Calculated properties

Task: estimate the r2SCAN+D3(BJ) result for CuAuS₂F₂ [P2/m] (1 + 1 superlattice).
Answer: calculated energy gap 0.00 eV

Q: What does HSE12 give for In₂AsP [P4/mmm] (1 + 1 superlattice)?
A: The calculated energy gap is 0.00 eV.

Task: estimate the HSE result for FeCoZnSi [P4/mmm] (1 + 1 superlattice).
Answer: calculated energy gap 0.00 eV

Task: estimate the r²SCAN result for Cr₄CoNiB₄ [Pmmm] (1 + 1 superlattice).
Answer: calculated energy gap 0.00 eV

Task: estimate the GGA-PBEsol result for wolframite-type MnMoO₄.
Answer: calculated energy gap 0.00 eV

Task: estimate the HISS result for TaPtSe₃Te [P3m1].
Answer: calculated energy gap 0.00 eV

Q: What does HSE give for AlB2-type CaSi₂ [P6/mmm]?
A: The calculated energy gap is 0.00 eV.
In experiments on CaSi2 (3-layer polytype, R-3m), the band gap is 0 eV (metallic, no gap).

Task: estimate the GGA-PBEsol result for Ag₄PtAu [P-3m1] (3 + 3 superlattice).
Answer: calculated energy gap 0.00 eV

Q: What does LAK give for ZrSe [Cmcm]?
A: The calculated energy gap is 0.00 eV.

Task: estimate the GGA-PBEsol result for Hf3Zr3MnInBi [P-6] (1 + 1 superlattice).
Answer: calculated energy gap 0.00 eV

Task: estimate the sX-LDA result for SnZnTe2 [P63mc].
Answer: calculated energy gap 0.38 eV

Q: What does OFR2 give for AlSb [P6₃/mmc]?
A: The calculated energy gap is 0.00 eV.
In the lab, AlSb (F-43m) shows a band gap of 1.58 eV (indirect).

Q: What does HSE give for Ru₃Co₂Cu [P3m1]?
A: The calculated energy gap is 0.00 eV.

Q: What does v2-sregTM give for CuIrAl₁₀ [Pmmm] (1 + 1 superlattice)?
A: The calculated energy gap is 0.00 eV.

Task: estimate the HSE result for Hf₃Ru₂Ir [P4/mmm].
Answer: calculated energy gap 0.00 eV

Task: estimate the GGA-PBEsol result for Mn₂CoNi [Cmmm].
Answer: calculated energy gap 0.00 eV

Q: What does WC give for cubic KTaO₃?
A: The calculated energy gap is 2.10 eV.
In the lab, it shows a band gap of 3.6 eV (n-type).

Q: What does evGW@r2SCAN give for chalcopyrite ZnGeAs2 [I-42d]?
A: The calculated energy gap is 1.14 eV.
As measured, it has a band gap of 1.15 eV.

Q: What does HSE give for RuWO₄ [P-42₁m] (2 + 2 superlattice)?
A: The calculated energy gap is 0.89 eV.

Task: estimate the HSE result for ThPbS₃ [P2₁/m].
Answer: calculated energy gap 1.81 eV

Task: estimate the TASK result for C49 TiSi₂ [Cmcm].
Answer: calculated energy gap 0.00 eV
In the lab, TiSi2 (Cmcm) shows a band gap of 0 eV (C49, metallic, no gap).

Task: estimate the HSE12 result for Mo4C3 [R-3m].
Answer: calculated energy gap 0.00 eV

Q: What does GGA-PBEsol give for Mn2C [I4/mcm]?
A: The calculated energy gap is 0.00 eV.

Task: estimate the HSE result for La₂Au₈InAg [P-4m2] (1 + 1 superlattice).
Answer: calculated energy gap 0.00 eV

Q: What does HSE give for AgAuAl₂ [P-1] (2 + 2 superlattice)?
A: The calculated energy gap is 0.00 eV.

Task: estimate the N12-SX result for Nb₂CoIrSi₂ [P-4m2] (1 + 1 superlattice).
Answer: calculated energy gap 1.05 eV

Task: estimate the HSE06+D3 result for InHSe [P-1].
Answer: calculated energy gap 2.15 eV

Task: estimate the r2SCAN-L result for MnRhZn₂ [P4/mmm].
Answer: calculated energy gap 0.00 eV

Q: What does GGA-PBEsol give for FeCo₂Pt₂Pd₃ [P4/nmm] (2 + 2 superlattice)?
A: The calculated energy gap is 0.00 eV.

Q: What does TPSS give for cubic perovskite SrNbO₃?
A: The calculated energy gap is 0.00 eV.

Q: What does HSE give for TaAsP [Cm] (remark: doubtful: so small a gap may close between the k-points)?
A: The calculated energy gap is 0.02 eV.

Q: What does v2-sregTM give for SrNiS₃ [P6₃/mmc]?
A: The calculated energy gap is 0.00 eV.